Calculated properties

DFT (PBEsol) run on orthorhombic Ni1 O3 Se1 (space group Pnma, no. 62), (100)-oriented surface, 8.8 Å film (remark: not the ground state) finished: maximum spin magnetic moment on a single atom = 1.588 Bohr magnetons
DFT (r2SCAN) run on tetragonal Mn1 Sn4 Te5 (space group I4, no. 79), (110)-oriented surface, 20.7 Å film (remark: not the ground state) finished: maximum spin magnetic moment on a single atom = 4.579 Bohr magnetons
DFT (PBEsol) run on hexagonal O2 Si1 (space group P6₃22, no. 182), Re on the Si site, 25% Re (remark: doubtful: differences from other cells or methods may come from unequal k-meshes, smearings or other settings) finished: maximum spin magnetic moment on a single atom = 0.479 Bohr magnetons
r2SCAN+rVV10 run on monoclinic Fe2 O7 P2 (space group C2/m, no. 12), (010)-oriented surface, 8.0 Å film finished: maximum spin magnetic moment on a single atom = 3.450 Bohr magnetons
hybrid DFT (HSE06) run on cubic Cu1 Mn2 Se4 (space group Fd-3m, no. 227) finished: maximum spin magnetic moment on a single atom = 4.113 Bohr magnetons
optB88-vdW run on rhombohedral Co3 Se2 Sn2 (space group R-3m, no. 166) (remark: doubtful: the smearing may have much effect on the result) finished: maximum spin magnetic moment on a single atom = 0.288 Bohr magnetons
DFT (PBEsol) run on monoclinic Ba1 Cr1 O4 Sr1 (space group P2₁/m, no. 11), (110)-oriented surface, 8.0 Å film finished: maximum spin magnetic moment on a single atom = 1.500 Bohr magnetons
hybrid DFT (HSE06) run on CsReF6 (space group R-3), (11-20) surface, 4.0 Å film finished: maximum spin magnetic moment on a single atom = 1.132 Bohr magnetons
vdW-DF-cx+U+SOC run on ZnReF6 (space group R-3), (11-20) surface, 5.2 Å film finished: maximum spin magnetic moment on a single atom = 2.301 Bohr magnetons, maximum absolute local orbital moment = 0.160 Bohr magnetons
DFT (PBEsol) run on hexagonal Ce1 Zn5 (space group P6/mmm, no. 191), neutral interstitial H, 36-atom cell finished: maximum spin magnetic moment on a single atom = 0.508 Bohr magnetons
HLE17 run on monoclinic Au1 Cu1 F5 (space group C2/c, no. 15) finished: maximum spin magnetic moment on a single atom = 0.679 Bohr magnetons
DFT (PBEsol) run on orthorhombic Be2 N3 P1 (space group Cmc2₁, no. 36), Se on the N site (next to 3 Be and 1 P), 1 in 18 finished: maximum spin magnetic moment on a single atom = 0.132 Bohr magnetons
HISS run on monoclinic Hf1 O6 V2 (space group C2/m, no. 12), (110)-oriented surface, 9.7 Å film finished: maximum spin magnetic moment on a single atom = 0.807 Bohr magnetons
PBEsol+SOC run on Gadox (Gd₂O₂S) finished: maximum spin magnetic moment on a single atom = 6.736 Bohr magnetons, maximum absolute local orbital moment = 0.017 Bohr magnetons [measured: ordered moment 6.78 μB (powder, for Gd, 1.8 K, magnetisation plateau above 12 T)]
HSE12s run on rhombohedral Br6 Na3 Sm1 (space group R-3, no. 148) finished: maximum spin magnetic moment on a single atom = 5.021 Bohr magnetons
DFT (PBEsol) run on Na3MoO3F3 (space group R3), neutral F vacancy, 30-atom cell (remark: doubtful: the result may have an error that comes from the set-up or the analysis) finished: maximum spin magnetic moment on a single atom = 0.300 Bohr magnetons
DFT (r2SCAN) run on monoclinic Ce1 S6 Y3 (space group P2₁/m, no. 11), (010)-oriented surface, 3.9 Å film finished: maximum spin magnetic moment on a single atom = 1.001 Bohr magnetons
r2SCAN+rVV10 run on rhombohedral Ba1 O6 Se2 Sr1 (space group R-3, no. 148), neutral interstitial H, 30-atom cell (remark: doubtful: differences from other cells or methods may come from unequal k-meshes, smearings or other settings) finished: maximum spin magnetic moment on a single atom = 0.160 Bohr magnetons
DFT (r2SCAN) run on tetragonal Mn1 Na2 Se4 Sn1 (space group I-4, no. 82) finished: maximum spin magnetic moment on a single atom = 4.362 Bohr magnetons
hybrid DFT (HSE06) run on orthorhombic Ba1 Cu3 O4 (space group Cmmm, no. 65) (remark: doubtful) finished: maximum spin magnetic moment on a single atom = 0.647 Bohr magnetons
SCAN+rVV10 run on orthorhombic Ba3 Ca1 Se4 (space group Cmmm, no. 65), As on the Se site (next to 5 Ba and 1 Ca), 1 in 16 (remark: doubtful: differences from other cells or methods may come from unequal k-meshes, smearings or other settings) finished: maximum spin magnetic moment on a single atom = 0.341 Bohr magnetons
DFT (r2SCAN) run on monoclinic O8 Ru3 Sr2 (space group C2/m, no. 12), (110)-oriented surface, 5.4 Å film finished: maximum spin magnetic moment on a single atom = 1.230 Bohr magnetons
LDA (VWN) run on cubic Ce1 Sb1 (space group Fm-3m, no. 225), (001)-oriented surface, 15.7 Å film finished: maximum spin magnetic moment on a single atom = 0.789 Bohr magnetons
SOGGA run on trigonal Al2 As1 In2 P3 (space group P3m1, no. 156), neutral In vacancy (site 2 of 2), 32-atom cell finished: maximum spin magnetic moment on a single atom = 0.253 Bohr magnetons
hybrid DFT (HSE06) run on K2AgVCl6 (space group P-3m1), (10-10) surface, 11.9 Å film finished: maximum spin magnetic moment on a single atom = 1.843 Bohr magnetons
PBEsol+SOC run on tetragonal Al2 Co1 S4 (space group I4₁/amd, no. 141) (remark: not the ground state) finished: maximum spin magnetic moment on a single atom = 2.237 Bohr magnetons, maximum absolute local orbital moment = 0.190 Bohr magnetons
optPBE-vdW run on orthorhombic Ba1 S3 (space group P2₁2₁2, no. 18), La on the Ba site (10-fold site), 1 in 8 finished: maximum spin magnetic moment on a single atom = 0.069 Bohr magnetons
hybrid DFT (HSE06) run on BaMoF6 (space group R-3) finished: maximum spin magnetic moment on a single atom = 1.738 Bohr magnetons
DFT (r2SCAN) run on orthorhombic O4 Ti1 V1 (space group C222₁, no. 20), (110)-oriented surface, 4.6 Å film finished: maximum spin magnetic moment on a single atom = 0.799 Bohr magnetons
rev-vdW-DF2 run on rhombohedral Ir1 O6 Sr4 (space group R-3c, no. 167) finished: maximum spin magnetic moment on a single atom = 0.575 Bohr magnetons
HISS run on triclinic Hf1 Se2 Te4 V1 Zr1 (space group P1, no. 1) finished: maximum spin magnetic moment on a single atom = 2.023 Bohr magnetons
DFT (PBEsol) run on cubic Cr1 Mo2 W1 (space group F-43m, no. 216) finished: maximum spin magnetic moment on a single atom = 0.000 Bohr magnetons